[mBJ] ZnAl2Te4 (space group I-4), Hg substituting for Zn, 1 in 5: calculated largest spacing between adjacent energy levels near the Fermi level = 2.175 eV, calculated E_LUMO − E_HOMO = 2.175 eV
[TASK] rutile stannic oxide (space group P4_2/mnm), rhodium substituting for tin, 1 in 16 (remark: doubtful): calculated largest spacing between adjacent energy levels near the Fermi level = 1.469 eV; vs experiment: undoped SnO2 (P42/mnm): band gap 3.6 eV (bulk)
[revM06] Ba2WO5 (space group Pnma), Pb substituting for W, 1 in 4: calculated largest spacing between adjacent energy levels near the Fermi level = 5.198 eV, calculated E_LUMO − E_HOMO = 5.198 eV; vs experiment: undoped Ba2WO5 (Pnma): band gap 3.9 eV (powder, UV-vis diffuse reflectance)
[GW (G₀W₀@r2SCAN)] zinc metasilicate (space group R3m), gallium substituting for zinc, 1 in 7: calculated largest spacing between adjacent energy levels near the Fermi level = 2.249 eV, calculated E_LUMO − E_HOMO = 2.249 eV
[r2SCAN+D3(BJ)-ATM] Cd5Hg2S6Se (space group Imm2), neutral cadmium-on-mercury antisite (next to 4 S), 28-atom cell: calculated largest spacing between adjacent energy levels near the Fermi level = 0.823 eV, calculated E_LUMO − E_HOMO = 0.823 eV
[PBE0+SOC] antiperovskite Ba3SnO: calculated largest spacing between adjacent energy levels near the Fermi level = 0.674 eV, calculated E_LUMO − E_HOMO = 0.674 eV
[HSE06 hybrid DFT] Cs2ZnPo2 (space group C2/c), rubidium substituting for cesium, 1 in 12: calculated largest spacing between adjacent energy levels near the Fermi level = 2.030 eV, calculated E_LUMO − E_HOMO = 2.030 eV
[TASK] BaAg2SiSTe3 (space group P1), neutral sulfur-on-tellurium antisite (site 2 of 3), 32-atom cell: calculated largest spacing between adjacent energy levels near the Fermi level = 1.448 eV, calculated E_LUMO − E_HOMO = 1.448 eV
[r2SCAN+SOC] Sc4In3AlN8 (space group R3m), hafnium substituting for scandium (site 1 of 4), 25% Hf (remark: doubtful): calculated largest spacing between adjacent energy levels near the Fermi level = 1.257 eV
[HSE06 hybrid DFT] ScAuSnS2Se (space group Cmcm): calculated largest spacing between adjacent energy levels near the Fermi level = 0.875 eV, calculated E_LUMO − E_HOMO = 0.875 eV
[TPSSh] lead titanium oxide (space group P2_1/m), neutral vacancy on the oxygen sublattice (1-fold site), 30-atom cell: calculated largest spacing between adjacent energy levels near the Fermi level = 1.917 eV, calculated E_LUMO − E_HOMO = 1.455 eV
[DD-r2SCANH] MnGeCl4 (space group C2/m), neutral germanium-on-manganese antisite, 36-atom cell: calculated largest spacing between adjacent energy levels near the Fermi level = 4.716 eV, calculated E_LUMO − E_HOMO = 4.716 eV, total magnetization of the cell = 25 Bohr magnetons, largest on-site spin moment = 4.613 Bohr magnetons
[HSE06 hybrid DFT] AgCu2PS4 (space group Pmn2_1): calculated largest spacing between adjacent energy levels near the Fermi level = 2.426 eV, calculated E_LUMO − E_HOMO = 2.426 eV
[HISS+SOC] Mg2CdZnTe4 (space group Amm2): calculated largest spacing between adjacent energy levels near the Fermi level = 2.318 eV, calculated E_LUMO − E_HOMO = 2.318 eV
[HSE06 hybrid DFT] CaVO2 (space group C2/m), Nb substituting for V, 1 in 8 (remark: doubtful: a hybrid seldom loses a moment, so this one has probably kept a false state from its start): calculated largest spacing between adjacent energy levels near the Fermi level = 1.281 eV, calculated E_LUMO − E_HOMO = 1.281 eV, total magnetization of the cell = 0.000 Bohr magnetons, largest on-site spin moment = 2.549 Bohr magnetons
[r2SCAN0] α-cadmium diphosphide: calculated largest spacing between adjacent energy levels near the Fermi level = 2.900 eV, calculated E_LUMO − E_HOMO = 2.900 eV; vs experiment: CdP2 (P43212): band gap 2.02 eV (single crystal, 293 K)
[HSE06 hybrid DFT] BaLaF5 (space group C2/c), neutral lanthanum-on-barium antisite, 28-atom cell: calculated largest spacing between adjacent energy levels near the Fermi level = 7.121 eV, calculated E_LUMO − E_HOMO = 1.857 eV, total magnetization of the cell = 1 Bohr magnetons, largest on-site spin moment = 0.201 Bohr magnetons
[rev-vdW-DF2] Sn2OF5 (space group C2/m), germanium substituting for tin (site 1 of 3), 12.5% Ge: calculated largest spacing between adjacent energy levels near the Fermi level = 2.357 eV, calculated E_LUMO − E_HOMO = 2.357 eV
[HSEsol] MgV2HfO6 (space group R3) (remark: doubtful): calculated largest spacing between adjacent energy levels near the Fermi level = 2.132 eV
[r2SCAN meta-GGA] Mg4Zn3O7 (space group R3): calculated largest spacing between adjacent energy levels near the Fermi level = 3.285 eV, calculated E_LUMO − E_HOMO = 3.285 eV
[GGA-PBEsol] Cs2ReFBr5 (space group I4mm), neutral vacancy on the cesium sublattice, 36-atom cell (remark: not the ground state): calculated largest spacing between adjacent energy levels near the Fermi level = 0.541 eV, calculated E_LUMO − E_HOMO = 0.000 eV
[optB86b-vdW] kesterite-type copper zinc tin sulfide (remark: doubtful): calculated largest spacing between adjacent energy levels near the Fermi level = 0.323 eV
[GGA-PBEsol] chalcopyrite silver gallium diselenide, tellurium substituting for gallium, 10% Te (remark: doubtful): calculated largest spacing between adjacent energy levels near the Fermi level = 0.243 eV; vs experiment: undoped AgGaSe2 (I-42d): band gap 1.8 eV
[HSE06 hybrid DFT] Cd8SeTe7 (space group Fmm2): calculated largest spacing between adjacent energy levels near the Fermi level = 1.457 eV, calculated E_LUMO − E_HOMO = 1.457 eV